MgCu4Sn-type Ni4LuMg; r²SCAN; density of states N(E) averaged over approximately E_F ± 0.2 eV: 0.766 states/eV per atom
Zn2BaSi [P6_3/mmc]; PET-OMat-S (machine-learned potential); Hill shear modulus: 11.18 GPa; polycrystalline Young's modulus (Hill): 30.56 GPa; energy difference ΔE with respect to the R3m phase: 19.89 meV/atom; ν (Hill average): 0.366; longitudinal wave velocity of the polycrystalline aggregate: 3.232 km/s; speed of sound (shear waves, polycrystal): 1.484 km/s
Pt7Co6Fe [C2/m]; PET-OMat-S (machine-learned potential); formation energy from the elements: -0.1 eV/atom
AlNaSe2 [I-42d], +1.6% [110] uniaxial strain, lateral dimensions fixed; SCAN+rVV10; directionally averaged hole effective mass (harmonic mean): 0.643 m₀
Al8Ru5CoPt2 [I4/mmm], ε_biax = -1% in the (100) plane; vdW-DF2; density of states N(E) averaged over approximately E_F ± 0.4 eV: 0.474 states/eV per atom
Ta2TiNb12 [I4/m], -2.25% uniaxial strain along [001], other dimensions held; r²SCAN+D3(BJ); density of states N(E) averaged over approximately E_F ± 0.4 eV: 1.352 states/eV per atom
PtTe2 [P21/c]; rev-vdW-DF2; atomic volume: 25 Å3/atom [expt.: PtTe2 (P-3m1): volume = 24.43 Å³/atom (diffraction)]
Ca2GeS4 [P2_1/m], uniaxial strain ∥ [001]: -1.2%; PET-MAD-S 1.6 (machine-learned potential); ΔE vs. the undeformed cell: 0.746 meV/atom; axial stress under uniaxial loading (tensile positive): -0.870 GPa
alpha-TeO2 [P41212]; HSE06; lattice parameter a: 4.861 Å; cell length c: 7.678 Å; ρ: 5.843 g/cm3; maximum distance from O to its first-shell neighbors: 2.113 Å [expt.: a = 4.796, c = 7.626 Å (paratellurite, single crystal), density = 6 g/cm³ (α (paratellurite), single crystal)]
ordered Zn0.25Cd0.75S [Pm]; HSE06; computed energy band gap: 2.4 eV
HfPbS3 [R3c]; PBEsol; atomic volume: 23 Å3/atom [expt.: HfPbS3 (Pnma): volume = 23.40 Å³/atom (diffraction)]
In2SSeTe [Pm]; r²SCAN+D3(BJ); atomic volume: 29 Å3/atom